MnCr2S4 (C2/m) by r2SCAN → maximum local magnetic moment 4.23 Bohr magnetons, μ0M 0.00 T, energy by which FM order is favored over the best competing order -52 meV per magnetic atom [observed: MnCr2S4 (Fd-3m): ordered moment = 4.7 μB (powder, for Mn, 4.2 K, neutron diffraction); MnCr2S4 (spinel, Fd-3m): saturation moment per atom = 0.181 μB (4.2 K, at 10 kOe)]
CuCr3VS6 (R3) by r2SCAN → maximum local magnetic moment 2.76 Bohr magnetons, μ0M 0.00 T, energy by which FM order is favored over the best competing order -124 meV per magnetic atom
Ru2TaSn (I4/mmm) by r2SCAN (remark: the magnetic order is undecided) → maximum local magnetic moment 0.58 Bohr magnetons, μ0M 0.00 T, magnitude of the spin polarisation of the Fermi-level density of states 0.0 %, energy by which FM order is favored over the best competing order -3.2 meV per magnetic atom
MnBr2 (P-3m1) by r2SCAN → maximum local magnetic moment 4.51 Bohr magnetons, μ0M 0.00 T, energy by which FM order is favored over the best competing order -3 meV per magnetic atom [observed: ordered moment = 5 μB (CdI2 type, for Mn)]
Ni2InSbO6 (R3) by r2SCAN+U → maximum local magnetic moment 1.69 Bohr magnetons, μ0M 0.00 T, energy by which FM order is favored over the best competing order -21 meV per magnetic atom [observed: ordered moment = 1.89 μB (trigonal corundum-related Ni3TeO6 type, for Ni, 1.7 K, neutron powder diffraction)]
Fe2O(AsO4) (I4_1/amd) by r2SCAN → maximum local magnetic moment 3.72 Bohr magnetons, μ0M 0.00 T, magnitude of the spin polarisation of the Fermi-level density of states 0.0 %, energy by which FM order is favored over the best competing order -65 meV per magnetic atom
double perovskite Ba2MnReO6 by r2SCAN → maximum local magnetic moment 4.11 Bohr magnetons, magnitude of the spin polarisation of the Fermi-level density of states 100 %
(NH4)2ReI6 (Fm-3m) by r2SCAN+rVV10 → maximum local magnetic moment 2.10 Bohr magnetons, μ0M 0.00 T, energy by which FM order is favored over the best competing order -26 meV per magnetic atom
Gd3Ga5O12 (Ia-3d) by r2SCAN (remark: the magnetic order is undecided) → maximum local magnetic moment 6.88 Bohr magnetons, μ0M 0.00 T, energy by which FM order is favored over the best competing order 0.0 meV per magnetic atom
double perovskite Tb2NiMnO6 by r2SCAN+U (remark: 4f moments left out) → maximum local magnetic moment 2.71 Bohr magnetons, μ0M 0.53 T, energy by which FM order is favored over the best competing order 15 meV per magnetic atom
Ni2Mn3O8 (P4_332) by r2SCAN+U (remark: the magnetic order is undecided) → maximum local magnetic moment 2.65 Bohr magnetons, μ0M 0.78 T, energy by which FM order is favored over the best competing order -20 meV per magnetic atom
Hf2CoH5 (I4cm) by r2SCAN → maximum local magnetic moment 0.87 Bohr magnetons, μ0M 0.20 T, magnitude of the spin polarisation of the Fermi-level density of states 15 %, energy by which FM order is favored over the best competing order 7 meV per magnetic atom